Simulation summary

With PBEsol, we obtain for an atomically thin sheet of bismuth phosphide Bi5P a formation energy of 0.2 eV/atom.

Calculations on the Co-Ni-Cu-Al compound Co2NiCu2Al5 (space group Cm) with SevenNet-l3i5 (machine-learned potential) yield an atomic volume of 13 Å3/atom.

Calculations on KBrF6 (space group R-3m) with PBE0 yield a calculated electronic band gap of 5.8 eV.

With PBEsol, we obtain for BaCoSe2O8 (space group R-3) (uud spin arrangement) (remark: doubtful) a calculated electronic band gap of 0.5 eV.

Calculations on the manganese aluminum oxide Mn6Al2O (space group P-3m1) with HSE06 yield a calculated electronic band gap of 0.0 eV.

With optB88-vdW, we obtain for VCu6In (space group P4/mmm) (remark: not the ground state) an electronic density of states near the Fermi level (within about 0.2 eV) of 0.534 states/eV per atom, a spin polarization near E_F of 3.46 % and a maximum spin magnetic moment on a single atom of 1.598 μB.

Experimentally, unstrained Ga2O3 (C2/m) has a volume of 10.44 Å³/atom (273 K, diffraction). Calculations on alpha-Ga2O3 (space group R-3c) (under biaxial strain of -2.4% in the (10-10) plane) with r2SCAN yield an atomic volume of 9 Å3/atom.

With vdW-DF3-opt1, we obtain for the Ta-Cu compound TaCu (space group Pm-3m) a formation energy of 0.2 eV/atom.